First-principles data

SrMg2Zn2Ge2 (space group R-3m, #166) | r²SCAN | calculated E_gap: 0.00 eV
V5Rh6Zn (space group Immm) | r²SCAN | calculated E_gap: 0.00 eV
Pd3Au2In2 (space group R-3m, #166) | HSE | calculated E_gap: 0.00 eV
Ba3Mo2O9 (space group R-3c, #167) | HSE | calculated E_gap: 4.22 eV
YCu7O12 (space group Im-3, #204) | r²SCAN | calculated E_gap: 0.45 eV
YScCu2As4 (space group P4mm, #99) | r²SCAN | calculated E_gap: 0.00 eV
YPuI6 (space group C2, #5) | r2SCAN+rVV10 | calculated E_gap: 1.01 eV
Ba2In2O5 (space group Pmm2, #25) | HSE | calculated E_gap: 1.53 eV; vs lab value: Ba2In2O5 (Ima2): optical gap 2.94 eV (at an unstated temperature, by diffuse reflectance spectroscopy, on a polycrystal)
Na4ZnO3 (space group Cc) | HSE | calculated E_gap: 2.79 eV
Rb3GdF6 (space group C2, #5) | HSE | calculated E_gap: 7.89 eV
CdCl2-type CoCl2 (space group R-3m) | HSE | calculated E_gap: 4.23 eV; vs lab value: optical gap 3.35 eV (single crystal, charge-transfer absorption edge)
Al2SbAs (space group I-42d) | GW (G0W0@r2SCAN) | calculated E_gap: 2.12 eV